Calculated properties

DFT (r2SCAN) run on NiTiScSi₂ (C2/m, #12) finished: shear modulus = 85 GPa, Young's modulus (Y) = 213 GPa
r2SCAN+rVV10 run on Al₄NiCs₂Si₂ (I4/mmm, #139) finished: formation energy = -0.23 eV per atom
hybrid DFT (HSE06) run on CuK₂Fr₃Sb₂ (R3̄m, #166) finished: calculated Eg (direct) = 1.79 eV, calculated energy gap including spin-orbit interaction = 1.25 eV
r2SCAN+rVV10 run on ZnBaS₂ (Pnma, #62) finished: average volume per atom = 24.4 Å^3/atom
r2SCAN+U+rVV10 run on NiCrO4 (R-3) finished: average volume per atom = 12.1 Å^3/atom [lab value: NiCrO4 (Cmcm): volume 11.51 Å³/atom (diffraction)]
r2SCAN+rVV10 run on Be3ZnGa4As4Te4 (P2221), (201) surface finished: surface formation energy = 0.70 J/m^2
DFT (r2SCAN) run on Os₅W₂SiB₂ (P4/mbm, #127) finished: bulk modulus B = 371 GPa
DFT (r2SCAN) run on HfZrO4 (C2/m) finished: bulk modulus B = 177 GPa
hybrid DFT (HSE06) run on ReMo₈S₁₅ (Cm, #8) finished: calculated band gap = 0.88 eV
hybrid DFT (HSE06) run on Cu2InAlSe4 (I-4) finished: formation energy = -0.70 eV per atom
DFT (r2SCAN) run on Sn₅SrAs₄(1 0 1) surface (P2/m, #10) finished: surface formation energy = 0.34 J/m^2
DFT (r2SCAN) run on Tl2Mg2S3 (R-3m) finished: average volume per atom = 23.6 Å^3/atom
HSEsol run on AlInN₂ (Pna2₁, #33) finished: average volume per atom = 12.4 Å^3/atom
DFT (r2SCAN) run on Ti25Pd27Sn26 (R3), neutral Sn vacancy, Sn-rich finished: energy of formation = 2.92 eV
DFT (r2SCAN) run on Pt₂₆La₉B₁₀ (I4/mmm, #139) finished: density = 14.20 g/cm3, energy above the lowest-energy combination of other phases = 40 meV per atom, cohesive energy Ec = 6.37 eV per atom, density of states at the Fermi level = 0.27 per eV per atom
DFT (r2SCAN) run on VTaSiO₇ (P2₁3, #198), element: O finished: O vacancy formation energy E_vac at the surface = 3.11 eV
r2SCAN+rVV10 run on Bi₂La (Cmce, #64) finished: average volume per atom = 33.0 Å^3/atom
DFT (r2SCAN) run on Ag12Mo4O17 (P2/m) finished: shear modulus = 13 GPa, Young's modulus (Y) = 38 GPa
DFT (r2SCAN) run on Ti₂Al₃Lu₃O₁₂ (Ia3̄d, #230) finished: calculated band gap = 0.82 eV
DFT (r2SCAN) run on NiPt (P63/mmc), (10-12) surface finished: surface formation energy = 1.75 J/m^2
DFT (r2SCAN) run on OsTeSe (P2₁3, #198) finished: net magnetic moment μ = 0.00 μB/atom
DFT (r2SCAN) run on Mo₆DySe₈ (R3̄, #148) finished: bulk modulus B = 81 GPa
DFT-PBEsol run on Ta₃ScC₄ (R3̄m, #166) finished: bulk modulus B = 292 GPa
r2SCAN+rVV10 run on BiRh₂Sb (P2₁/m, #11) finished: formation energy = -0.37 eV per atom